{"compound": "Bi4SSeTe4", "space_group": "Pm", "method": "PET-OMAD-S+D3(BJ) (machine-learned potential)", "bulk modulus K [GPa]": 47}
{"compound": "rhombohedral Zn6CdS7", "space_group": "#160", "method": "DFT (PBEsol)", "calculated minimum direct band gap [eV]": 1.570}
{"compound": "trigonal Hg6SSe5", "space_group": "#156", "system": "lattice fixed to that of Cd6SSe5", "method": "r2SCAN meta-GGA", "mean distance to the closest neighbouring atom [angstrom]": 2.627, "⟨d⟩ from the Hg site to its 4 NNs [angstrom]": 2.639}
{"compound": "cubic Cu2LaMg", "space_group": "#225", "method": "DFT-LDA", "mean atomic volume [Å³ per atom]": 18.9}
{"compound": "tetragonal Al6CoLa", "space_group": "#123", "method": "PET-OMAD-S (machine-learned potential)", "remark": "without LO-TO splitting", "highest-frequency Γ mode without LO–TO splitting [cm⁻¹]": 404}
{"compound": "PbZn3SSe3", "space_group": "Pmm2", "method": "DFT (PBEsol)", "calculated bandgap [eV]": 0.59}
{"compound": "cubic AgLa", "space_group": "#221", "system": "lattice fixed to that of LaIn", "method": "optB88-vdW", "electronic DOS in a window of about ±0.2 eV centered on the Fermi energy [states/eV per atom]": 1.136, "average Fermi velocity [10⁵ m/s]": 4.110}
{"compound": "VW2", "space_group": "I4/mmm", "system": "+1.5% shear strain between [001] and [110]", "method": "rev-vdW-DF2", "calculated bandgap [eV]": 0.00}
{"compound": "NiGe", "space_group": "P4/nmm", "system": "-1.5% biaxial strain in the (110) plane", "method": "MS2", "electronic DOS in a window of about ±0.2 eV centered on the Fermi energy [states/eV per atom]": 0.293, "average Fermi velocity [10⁵ m/s]": 5.981}
{"compound": "rhombohedral Sn3HfS6Se2", "space_group": "#166", "method": "DFT (PBEsol)", "bulk modulus K [GPa]": 39}
{"compound": "monoclinic Hg2Zn3CdS5Se", "space_group": "#8", "system": "(001) biaxial strain, ε = +3.6%", "method": "PET-MAD-S 1.6+D3(BJ) (machine-learned potential)", "lowest zone-center optical phonon frequency (negative if imaginary) [cm⁻¹]": 10.22}
{"compound": "monoclinic PbSnSr2Si", "space_group": "#6", "system": "(010) biaxial strain, ε = +2.4%", "method": "DFT (PBEsol)", "electronic DOS in a window of about ±0.2 eV centered on the Fermi energy [states/eV per atom]": 0.523, "strain energy [meV per atom]": 8.270, "mean biaxial stress (tension positive) [GPa]": 1.532}
{"compound": "cubic AlAuZr", "space_group": "#216", "method": "r2SCAN meta-GGA", "electron band mass [m_0]": 0.40}
{"compound": "cubic PdLa3Ba", "space_group": "#221", "method": "HSE06 hybrid DFT", "electronic DOS in a window of about ±0.2 eV centered on the Fermi energy [states/eV per atom]": 1.782}
{"compound": "orthorhombic ordered AlP0.25As0.25Sb0.5", "space_group": "#38", "method": "r2SCAN+D4", "mean atomic volume [Å³ per atom]": 25.1}
{"compound": "monoclinic Bi2Se3", "space_group": "#11", "measured": "Bi2Se3 (R-3m): highest zone-centre phonon 174.5 cm⁻¹ (single crystal, Raman scattering)", "method": "HSE06 hybrid DFT", "remark": "without LO-TO splitting", "highest-frequency Γ mode without LO–TO splitting [cm⁻¹]": 180}
{"compound": "orthorhombic Ag3Sb", "space_group": "#59", "system": "(010) biaxial strain, ε = +0.75%", "method": "PET-OMat-S (machine-learned potential)", "lowest zone-center optical phonon frequency (negative if imaginary) [cm⁻¹]": 21.71}
{"compound": "monoclinic TlKRb2I4", "space_group": "#10", "method": "DFT (PBEsol)", "lowest zone-center optical phonon frequency (negative if imaginary) [cm⁻¹]": 21.99}
{"compound": "hexagonal Ti2N", "space_group": "#194", "method": "HSE06 hybrid DFT", "remark": "without LO-TO splitting", "highest-frequency Γ mode without LO–TO splitting [cm⁻¹]": 479}
{"compound": "CuAu", "space_group": "P-3m1", "method": "HSE06 hybrid DFT", "electronic DOS in a window of about ±0.2 eV centered on the Fermi energy [states/eV per atom]": 0.244, "average Fermi velocity [10⁵ m/s]": 13.00}
{"compound": "FeVF6", "space_group": "Fm-3m", "system": "on the lattice of FeNbF6", "method": "HLE17", "remark": "doubtful: the cells may be in different spin or electronic states, so their differences needn't come from the stated change", "magnetization M [Bohr magnetons per atom]": 0.84}
{"compound": "wurtzite CdS", "space_group": "#186", "system": "+3% uniaxial strain parallel to [0001]", "measured": "unstrained CdS (P63mc): band gap 2.42 eV", "method": "DFT (PBEsol)", "calculated bandgap [eV]": 0.98}
{"compound": "monoclinic ordered GeS0.5Se1.5", "space_group": "#8", "method": "HSE06+D3(BJ)", "remark": "without LO-TO splitting", "highest-frequency Γ mode without LO–TO splitting [cm⁻¹]": 424}
{"compound": "rhombohedral ordered Hf0.25Zr0.75Br2", "space_group": "#160", "method": "HSE06+D3", "remark": "without LO-TO splitting", "highest-frequency Γ mode without LO–TO splitting [cm⁻¹]": 274}
{"compound": "orthorhombic ZnHg2SeTe2", "space_group": "#44", "system": "-1.2% uniaxial strain parallel to [100]", "method": "PET-OMAD-S (machine-learned potential)", "mean atomic volume [Å³ per atom]": 30.1}
{"compound": "orthorhombic AlPtY2", "space_group": "#38", "method": "PET-MAD-S 1.6 (machine-learned potential)", "mean atomic volume [Å³ per atom]": 23.9}
{"compound": "tetragonal BaLi2AsP", "space_group": "#107", "method": "LAK", "hole conductivity effective mass (directional harmonic mean) [m_0]": 0.498}
{"compound": "trigonal ordered BeCd0.5Zn0.5Se2", "space_group": "#156", "method": "AM05", "remark": "doubtful", "ε∞ (isotropic average)": 6.707, "n∞ (orientational average)": 2.590}
{"compound": "TiCu3", "space_group": "Pmmn", "system": "-1.5% uniaxial strain along [100], other dimensions held", "method": "PET-OMAD-S (machine-learned potential)", "lowest zone-center optical phonon frequency (negative if imaginary) [cm⁻¹]": 108.4}
{"compound": "Mg2C", "space_group": "Fm-3m", "system": "+0.75% biaxial strain in the (110) plane", "method": "HSE06 hybrid DFT", "calculated bandgap [eV]": 1.36}
{"compound": "wurtzite BeO", "space_group": "#186", "system": "+1.8% shear deformation between [11-20] and [0001]", "measured": "unstrained BeO (bromellite, P63mc): highest zone-centre phonon 1097 cm⁻¹ (Raman)", "method": "r2SCAN meta-GGA", "remark": "without LO-TO splitting", "highest-frequency Γ mode without LO–TO splitting [cm⁻¹]": 891}
{"compound": "antiperovskite Mg3NAs", "space_group": "#221", "method": "r2SCAN meta-GGA", "volumetric mass density [g/cc]": 3.634, "mean distance to the closest neighbouring atom [angstrom]": 2.273, "lattice constant a [angstrom]": 4.197, "⟨d⟩ from the As site to its 12 NNs [angstrom]": 2.968}